Computed values

- Pd₃In₄ in I4/mmm, No. 139: DFT-LDA crystallographic density Dx 10.43 g cm⁻³, average nearest-neighbor distance ⟨dNN⟩ 2.795 angstrom, a 3.274 angstrom, c lattice constant 23.13 angstrom, average distance from the Pd site to its 12 nearest neighbors 2.940 angstrom
- WSSe in P3m1, +2.4% biaxial strain in the (0001) plane: DFT-LDA harmonic average of the effective mass of holes over crystal directions 0.696 m_e
- PbGePAs in R3m, No. 160: PBE+D3(BJ) mean atomic volume 28.8 Å³/atom
- SnC in P6₃mc, No. 186, -2.4% [11̄00] uniaxial strain: GW (G0W0@PBEsol) theoretical E_gap 1.34 eV
- InGa3Al2N6 in P-4m2: DFT (PBE) theoretical min. direct gap 1.376 eV
- Sc₅InN₆ in C2/m, No. 12: DFT-LDA mean atomic volume 11.1 Å³/atom
- InAlSb₂ in P3m1, No. 156: PET-OMat-S (machine-learned potential) mean atomic volume 33.3 Å³/atom
- hexagonal BN, under biaxial strain of -2.4% in the (0001) plane: rev-vdW-DF2 me* 0.52 m_e
- NbAl2 in I4/mmm, at 9 GPa: r2SCAN meta-GGA near-Fermi-level density of states (DOS, window half-width ≈ 0.2 eV) 0.564 states/eV per atom, Fermi-surface average of vF 5.576 10⁵ m/s
- Ga₄AlBi₅ in I4̄, No. 82: PET-MAD-S 1.6 (machine-learned potential) Hill shear modulus 23.68 GPa, VRH-averaged elastic modulus E 59.68 GPa, single-crystal elastic constant C11 68.39 GPa, single-crystal elastic constant C12 25.53 GPa, single-crystal elastic constant C13 30.86 GPa, single-crystal elastic constant C33 62.13 GPa
- VTaC₂ in R3̄m, No. 166, +2.25% [0001] uniaxial strain: DFT (PBE) a 3.063 angstrom, c lattice constant 15.22 angstrom, crystallographic density Dx 10.31 g cm⁻³, average nearest-neighbor distance ⟨dNN⟩ 2.159 angstrom, shortest V nearest-neighbour distance 2.141 angstrom, maximum first-shell V–neighbour separation r_max 2.141 angstrom
- BaMnPBi in I4/mmm, -1.5% uniaxial strain along [001]: DFT (PBE) (remark: not the ground state) net magnetization 0.93 Bohr magnetons per atom
- Zn4PtSeTe4 in P4mm: DFT (PBE) crystallographic density Dx 7.164 g cm⁻³, average nearest-neighbor distance ⟨dNN⟩ 2.688 angstrom, a 3.902 angstrom, c lattice constant 15.93 angstrom, average distance from the Pt site to its 5 nearest neighbors 2.693 angstrom
- NiTa₂O₆ in P1̄, No. 2, under biaxial strain of -2% in the (001) plane: DFT (PBEsol) maximum local spin moment 1.503 μB, E(ε) − E(0) 5.464 meV per atom, average in-plane stress (tensile positive) -3.649 GPa; vs lab value: unstrained NiTa2O6 (tri-rutile, P42/mnm): ordered moment 1.93 μB (for Ni, 2 K, neutron powder diffraction)
- SnSSe in P2₁/m, No. 11: HSEsol theoretical E_gap 1.21 eV; vs lab value: SnSSe (alloy, P-3m1): band gap 1.59 eV (nanostructure, diffuse reflectance)
- GeInSbSe₄ in I4̄m2, No. 119: HSEsol theoretical E_gap 0.00 eV
- GeSiS₂Se₂ in P1, No. 1, P1 site ordering, fraction of unlike pairs = 67%: DFT-LDA energy per atom referenced to the C2-ordered phase with 67% unlike pairs 0.467 meV per atom
- NaPb in Pm3̄m, No. 221: PET-MAD-S 1.6 (machine-learned potential) enthalpy of formation -0.22 eV atom⁻¹; vs lab value: NaPb (I41/acd): formation enthalpy -45.9 kJ/mol (298 K)
- wurtzite AlAs: DFT (PBEsol) elastic-constant Debye temperature TD 374.6 K; vs lab value: AlAs (cubic, F-43m): Debye temperature 417 K (300 K)
- WMoTa2S8 in P3m1, -1.5% biaxial strain in the (0001) plane: r2SCAN meta-GGA theoretical E_gap 0.00 eV
- ThPb2 in P4/nmm: PET-OMat-S (machine-learned potential) B0 58 GPa
- Sr₂ZrHfO₆ in P4/mmm, No. 123: DFT (PBEsol) me* 0.48 m_e
- breithauptite (NiSb) in P6₃/mmc, No. 194, +1% [0001] uniaxial strain: LAK near-Fermi-level density of states (DOS, window half-width ≈ 0.2 eV) 0.453 states/eV per atom, Fermi-surface average of vF 6.572 10⁵ m/s, E(ε) − E(0) 0.802 meV per atom, uniaxial stress (tension positive) 1.566 GPa
- wurtzite CdTe in P6₃mc, No. 186, relaxed from Cmc2_1: r2SCAN+D3(BJ) energy difference ΔE with respect to the wurtzite phase 0.00 meV per atom